| Crystal | Space group | System | measured | Method | Result |
|---|---|---|---|---|---|
| Rh2MnSeO8 | P2/m, #10 | constrained to the MnRh2TeO8 lattice | - | PBEsol+DMFT | largest local d moment surviving at long times in the paramagnet 2.882 μB; largest instantaneous d-electron local moment 3.099 μB |
| Cu2CdGeTe4 | I-42m | -1.2% biaxial strain in the (001) plane | - | LDA | V/N 27.0 Å3/atom |
| CuMg2 | Fm-3m, #225 | - | CuMg2 (Fddd): volume 18.22 Å³/atom (diffraction) | vdW-DF2 | V/N 21.5 Å3/atom |
| Cd3Mg2Se3Te2 | R3m, #160 | -1.5% isotropic strain within the (10-10) plane | - | HSE06 | calculated minimum direct band gap 1.207 eV |